Task: estimate the DFT-r2SCAN result for beta-tridymite silica (remark: has imaginary modes; without LO-TO splitting).
Answer: ω_max(Γ) 1265 1/cm
In the lab, SiO2 (P42/mnm) shows a highest zone-centre phonon of 966.2 cm⁻¹ (Raman).

Q: What does DFT-r2SCAN give for FeGa2Se4 (space group P-42m) (remark: without LO-TO splitting)?
A: The ω_max(Γ) is 270 1/cm.

Task: estimate the r2SCAN+rVV10 result for RbCaAs (space group P4/nmm) (remark: without LO-TO splitting).
Answer: ω_max(Γ) 229 1/cm

Q: What does DFT-r2SCAN give for KDyP4O12 (space group C2/c) (remark: without LO-TO splitting)?
A: The ω_max(Γ) is 1357 1/cm.

Task: estimate the DFT-r2SCAN result for pyrochlore gadolinium hafnate (remark: without LO-TO splitting).
Answer: ω_max(Γ) 790 1/cm
Experiment gives it a highest zone-centre phonon of 767 cm⁻¹ (powder, Raman).

Q: What does r2SCAN+U give for MnSnGeO6 (space group P42nm) (remark: without LO-TO splitting)?
A: The ω_max(Γ) is 811 1/cm.

Task: estimate the r2SCAN+rVV10 result for AgPS3 (space group P42/mnm) (remark: has imaginary modes; without LO-TO splitting).
Answer: ω_max(Γ) 584 1/cm

Task: estimate the r2SCAN+rVV10 result for orthorhombic lead(II) oxide (remark: without LO-TO splitting).
Answer: ω_max(Γ) 443 1/cm